Computed values

| compound | symmetry | case | measured | method | mean atomic volume [Å³ per atom] |
|---|---|---|---|---|---|
| body-centered cubic metallic silver | - | external pressure of 2.5 GPa | Ag (Fm-3m) at ambient pressure: volume = 17.05 Å³/atom (293 K, diffraction) | rSCAN | 17 |
| C4Nb6TaW | P3m1 | - | - | HSE06 | 14 |
| IrMoO6Ru | P-3m1 | P-3m1 atomic arrangement with 0% mixed pairs | - | r2SCAN | 10 |
| wolfram (W) | Fd-3m | (001) plane strained biaxially by +0.75% | unstrained W (Im-3m): volume = 15.85 Å³/atom (diffraction) | vdW-DF3-opt2 | 17 |
| GaIn2N3Ni9 | P-3m1 | - | - | r2SCAN | 11 |
| titanite-type CaGe2O5 | C2/c | (100) plane strained biaxially by -1.2% | unstrained CaGe2O5 (P1): volume = 11.28 Å³/atom (diffraction) | PBEsol | 11 |
| BiInTi6 | Pm-3 | - | - | r2SCAN | 18 |
| CoGeW | Pnma | - | - | PBEsol | 13 |